Simulation summary

When monoclinic V2Co3Pd (C2, no. 5) is calculated with PET-OMat-S (machine-learned potential), the energy of formation is -0.06 eV per atom.

We ran MACE-MPA-0 (machine-learned potential) on tetragonal HfIr (P4/mmm, no. 123) and found that its shear modulus (Hill average) is 39.74 GPa, its Young's modulus (Hill average) is 110.9 GPa, its elastic constant C11 is 183.6 GPa, its elastic constant C12 is 152.4 GPa, its elastic constant C13 is 183.9 GPa and its elastic constant C33 is 284.0 GPa.

We ran TM on rhombohedral MgHg3S4 (R3m, no. 160) (+2% uniaxial strain along [1-100]) and found that its energy relative to the unstrained cell is 1.059 meV/atom and its uniaxial stress, positive in tension is 0.701 GPa.

When L12 Ni3Al is calculated with DFT (LDA), the density of states within about 0.2 eV of the Fermi level is 1.076 states/eV per atom, the mean Fermi velocity is 2.233 10⁵ m/s, the spin polarisation near the Fermi level is -14.30 % and the largest spin moment on one atom is 0.134 μB. Experimentally, it has an ordered moment of 0.075 μB (cubic Cu3Au type (L1_2), for Ni, magnetisation).

When orthorhombic V4Ni (Fmmm, no. 69) (at 12 GPa) is calculated with DFT (r2SCAN), the volume is 11.9 Å³ per atom.

When TaRhCoPt (Pmmm) is calculated with DFT (LDA), the energy of formation is -0.57 eV per atom.

When tetragonal Ag2MnCl4 (I-4, no. 82) is calculated with DFT (r2SCAN), the energy of formation is -0.99 eV per atom.

When rhombohedral CuAuSn6 (R-3, no. 148) is calculated with DFT (r2SCAN), the volume is 24.4 Å³ per atom.

We ran DFT-PBEsol on chalcopyrite CdSnP2 and found that its hole mass (harmonic mean over directions) is 0.089 m_e.

When orthorhombic Cu2HgSiSe2Te2 (Fmm2, no. 42) is calculated with hybrid DFT (HSE06), the calculated band gap is 0.76 eV.

We ran AM05 on orthorhombic Ba2SnWS6 (Pmn2_1, no. 31) and found that its mean electron mass is 1.68 electron masses.

We ran SevenNet-l3i5 (machine-learned potential) on hexagonal MnFe6Ge6 (P6/mmm, no. 191) and found that its elastic constant C44 is 34.29 GPa, its Poisson's ratio (Hill average) is 0.330, its longitudinal speed of sound in a polycrystal is 5.063 km/s, its transverse speed of sound in a polycrystal is 2.553 km/s and its elastic Debye temperature is 357.7 K.

When rhombohedral MgCd5Se6 (R3, no. 146) is calculated with hybrid DFT (HSE06), the calculated smallest direct gap is 1.876 eV.

We ran rVV10 on triclinic C9H5N (P-1, no. 2) (remark: doubtful) and found that its mean electron mass is 2.04 electron masses.

We ran v2-sregTM on monoclinic Ta2Te3 (C2/m, no. 12) and found that its density of states within about 0.2 eV of the Fermi level is 0.369 states/eV per atom.

When trigonal Fe3Al2Ge (P-3m1, no. 164) is calculated with DFT (LDA), the transverse speed of sound in a polycrystal is 4.115 km/s and the elastic Debye temperature is 611.4 K.